Simulation summary

FeAl (R3̄m, no. 166) by DFT-PBEsol → net magnetic moment μ 0.34 Bohr magnetons per atom
(112̄0) NiPt surface (P6̄m2, no. 187), 5.4 Å film by AM05 → net magnetic moment μ 0.55 Bohr magnetons per atom
Co5AgPd (P21/m) by DFT (LDA) → net magnetic moment μ 1.22 Bohr magnetons per atom
(100) MnFePdNi surface (Ama2, no. 40), 6.5 Å film by DFT-PBE → net magnetic moment μ 2.01 Bohr magnetons per atom
(110) TiCrN₂ surface (P4/mmm, no. 123), 4.2 Å film by DFT-PBE → net magnetic moment μ 0.54 Bohr magnetons per atom
Fe2Si (P-3m1), (10-10) surface, 6.8 Å film by DFT-PBE → net magnetic moment μ 1.12 Bohr magnetons per atom
Fe2Ni3 (C2/m), (100) surface, 7.1 Å film by DFT (LDA) → net magnetic moment μ 1.51 Bohr magnetons per atom
Fe₂AlB₂ MAB phase by DFT (r2SCAN) → net magnetic moment μ 0.59 Bohr magnetons per atom; vs measured: saturation moment per atom = 0.5 μB (orthorhombic AlFe2B2 type, powder, SQUID magnetometry)